First-principles data

## rhombohedral Rb3Al2GaBi3H3 in #146, +2% [1-100] uniaxial strain
DFT-HSE06 results
unit-cell edge length a: 7.922 angstrom
c lattice constant: 19.16 angstrom
volumetric mass density: 4.900 g cm⁻³
average distance from each atom to its closest neighbor: 2.215 angstrom
average transverse strain: -0.577 %

## w-BN in #186, [1-100], [11-20] shear strain component = +3.38%
DFT-r2SCAN results
lowest zone-centre optic mode frequency (negative when imaginary): 485.6 1/cm
average electronic part of the relative permittivity: 4.466
long-wavelength refractive index n∞ averaged over polarisation directions: 2.113
experiment: unstrained BN (F-43m): electronic permittivity 4.46, refractive index 2.1 (300 K, infrared)